DFT results

| Formula | Space group | Case | Method | Remark | Result | expt. |
|---|---|---|---|---|---|---|
| ScInO₃ | R3c, no. 161 | - | DFT-PBE | - | lattice constant a 5.467 Å; lattice constant c 14.64 Å; density 5.463 g/cm³; mean distance to the nearest neighbour 2.095 Å; mean distance from In to its 6 nearest neighbours 2.226 Å | - |
| MgLa₂O₄ | I4/mmm, no. 139 | - | PBE+D3(BJ) | doubtful | hole mass (harmonic mean over directions) 1.836 m_e | - |
| ZnGeFe4O8 | F-43m | - | rSCAN | - | net magnetic moment 1.29 μB per atom | - |
| La₂GaAlO₆ | I4/m, no. 87 | - | DFT (LDA) | - | theoretical smallest direct gap 3.616 eV | - |
| Pb₄HfZrTi₂O₁₂ | I4mm, no. 107 | - | hybrid DFT (HSE06) | - | theoretical band gap 3.53 eV | - |
| GeSi5 | Imm2 | - | SCAN | doubtful: it includes the strain energy of another functional's geometry | formation energy 0.01 eV per atom | - |
| IrPt2PdSi4 | Pm | neutral Si vacancy (site 3 of 4), under +2% of biaxial strain in the (001) plane (on the ordered crystal's own axes), 32-atom cell, from the pure elements | PET-MAD-S 1.6 (machine-learned potential) | - | formation energy 1.92 eV | - |
| Ag₉InSnSb | P4mm, no. 99 | - | DFT (LDA) | - | density of states within about 0.4 eV of the Fermi level 0.322 states/eV per atom | - |
| MgSn₅O₆ | Pm, no. 6 | sheet, 1-layer slab | HSE06@PBE | - | theoretical smallest direct gap 3.698 eV | - |
| ordered MoS₁.₅Se₀.₅ | Cm, no. 8 | sheet, 2 ML | DFT (LDA) | - | theoretical band gap 1.05 eV | MoS1.5Se0.5 (alloy, P63/mmc): optical gap 1.79 eV (1 layer, photoluminescence) |
| zinc-blende tin carbide | - | (1 1 0)-oriented surface, H-terminated 5.3 Å slab | DFT (r2SCAN) | - | electron affinity 2.25 eV | - |
| Sn₆Ge₃PbSi₂ | C2, no. 5 | - | DFT (r2SCAN) | doubtful: it includes the strain energy of another functional's geometry | energy of mixing from Sn2GeSi and Sn2GePb in the P-4m2 structure 6.496 meV/atom | - |
| Ba₄Ti₂PtO₁₀ | Cmce, no. 64 | vanadium dopant on a titanium site, 1-in-4 replacement | DFT-PBE | - | substitution energy 2.14 eV | - |
| CdYO₂Br | P2₁/m, no. 11 | - | MACE-MPA-0 (machine-learned potential) | - | volume 21.8 Å³ per atom | - |
| In3P2As | P3m1 | neutral P vacancy (site 1 of 2), 24-atom cell | DFT (r2SCAN) | - | mean outward shift of the defect site's first shell of neighbours -0.192 Å; largest shift of a host atom 0.676 Å | - |
| molybdenum | - | (0 0 1)-oriented surface, 6.3 Å thick film | r2SCAN+rVV10 | - | density of states within about 0.2 eV of the Fermi level 1.302 states/eV per atom | - |
| LaMg4Si3 | P4/mmm | Ge substituting for Si (8-fold site), 1 in 12 | DFT-PBEsol | - | density of states within about 0.4 eV of the Fermi level 0.317 states/eV per atom | - |
| ordered Sc₀.₅In₀.₅N | P4/mmm, no. 123 | (1 1 0)-oriented surface, 11.4 Å thick film | r2SCAN+rVV10 | - | theoretical smallest direct gap 0.981 eV | - |
| Ti₂NbMoN₄ | P3̄m1, no. 164 | neutral molybdenum-on-niobium antisite, 32-site supercell | AM05 | - | density of states within about 0.4 eV of the Fermi level 0.570 states/eV per atom | - |
| La₃LuO₆ | Cm, no. 8 | (0 1 0)-oriented surface, 3.8 Å thick film | DFT-PBE | - | ionization potential 4.09 eV | - |
| rock-salt lead telluride | - | - | DFT-PBEsol | - | lattice constant a 6.436 Å | a = 6.454 Å (fcc, 298 K) |
| tetragonal bismuth oxybromide | P4/nmm, no. 129 | neutral vacancy on the bromine sublattice, pure-element reservoirs, 24-atom supercell | PET-OMat-S+D3(BJ) (machine-learned potential) | - | formation energy 2.77 eV | - |
| SnGe₂S₃Se₃ | P31m, no. 157 | - | PBE+D3(BJ) | - | shear modulus (Hill average) 22.28 GPa; Young's modulus (Hill average) 55.90 GPa; highest zone-centre vibration of the computed cell 337.5 cm⁻¹; energy of mixing from GeSSe and SnSSe in the P3m1 structure 12.55 meV/atom; Poisson's ratio (Hill average) 0.255 | - |
| WSeTe | - | sheet | HSE06@PBE | - | theoretical widest gap near the Fermi level 1.849 eV; theoretical gap between filled and empty levels 1.849 eV | - |